GFN1-xTB (tight binding) predicts that cubic gallium nitride has a cell volume per atom of 12.9 A^3/atom. When GaN (P63mc) is measured, the volume is 11.52 Å³/atom (diffraction). HSE06 gives Mo2Cr3Fe (space group R-3m) a cell volume per atom of 12.4 A^3/atom.